According to DFT-LDA, orthorhombic LiBiZr2Se6 (lithium bismuth zirconium selenide) (Pmm2) (pressurized to 1.5 GPa) (remark: doubtful: the gap is so narrow that the bands may be inverted) has a direction-averaged hole mass mh (harmonic mean) of 0.589 m_0.
According to DFT (r2SCAN), monoclinic intermetallic W7Mo (C2/m) has an a of 5.482 angstrom, a unit-cell edge length b of 8.956 angstrom, a c lattice constant of 5.486 angstrom, a calculated density of 18.08 g cm⁻³, an average nearest-neighbour interatomic distance of 2.741 angstrom and an angle between the a and c axes of the conventional cell of 109.5 °.
According to DFT (PBE), rhombohedral PbSiAs2 (R3m) has a mean atomic volume of 28.8 A^3/atom.
According to DFT (PBEsol), monoclinic TaSi3C4 (Cm) has an enthalpy of formation of 0.37 eV atom⁻¹.
According to WC, rocksalt InAs has a N(E) within ~0.2 eV of EF of 0.566 states/eV per atom and an average Fermi velocity of 8.481 10⁵ m/s.
According to DFT (PBEsol), MnP-type NiSi (Pnma) (ε_biax = +1.6% in the (001) plane) has an a of 5.163 angstrom, a unit-cell edge length b of 3.430 angstrom, a c lattice constant of 5.411 angstrom, a calculated density of 6.016 g cm⁻³, an average nearest-neighbour interatomic distance of 2.276 angstrom and a minimum first-shell distance around Si of 2.276 angstrom. Measurements on NiSi (Pnma) find a = 5.175, b = 3.332, c = 5.609 Å (diffraction, on the paper's own axes). Measurements on unstrained NiSi (Pnma) find a density of 5.93 g/cm³.
At the CHGNet 0.3.0 (machine-learned potential) level, cubic Co (Im-3m) shows a mean atomic volume of 11.0 A^3/atom. Measurements on Co (Fm-3m) find a volume of 11.13 Å³/atom (diffraction).
At the r2SCAN+D3(BJ) level, BPS4 (I222) shows a lowest optical phonon frequency at Γ (imaginary shown as negative) of 83.66 cm-1.
According to DFT (r2SCAN), monoclinic intermetallic TiW (P21/m) (ε_biax = +1.5% in the (001) plane) has a lowest optical phonon frequency at Γ (imaginary shown as negative) of 133.4 cm-1.
According to PET-OMAD-S (machine-learned potential), cubic RbPbI3 (Pm-3m) has an enthalpy of formation of -1.06 eV atom⁻¹.
At the PET-OMat-S (machine-learned potential) level, grattarolaite (Fe3PO7) (R3m) (remark: not the ground state) shows a mean atomic volume of 12.1 A^3/atom. Experiment gives it a volume of 11.54 Å³/atom (diffraction).
According to DFT (PBE), a sheet of HfSe2 (hafnium selenide) has an E_vac − E_VBM of 5.57 eV.
At the DFT (PBE) level, Ba2BiNbO6 (P4/mmm) (at 3 GPa) shows a calculated Eg of 0.00 eV. In the lab, Ba2BiNbO6 (double perovskite, R-3) shows a band gap of 2.8 eV (film, 300 K, UV-vis-NIR absorption).
At the PBE+D3(BJ) level, monoclinic TiSSe (C2/m) shows a K0 of 43 GPa.
According to revPBE, monoclinic Rb2Mg8YLuSb8 (C2/m) (biaxially strained by +2% in the (001) plane, cell otherwise fixed) has a direction-averaged hole mass mh (harmonic mean) of 0.204 m_0.
At the SCC-DFTB (tight binding) level, Ag (Fm-3m) shows a K0 of 106 GPa. In experiments on Ag (Fm-3m), the bulk modulus is 101 GPa.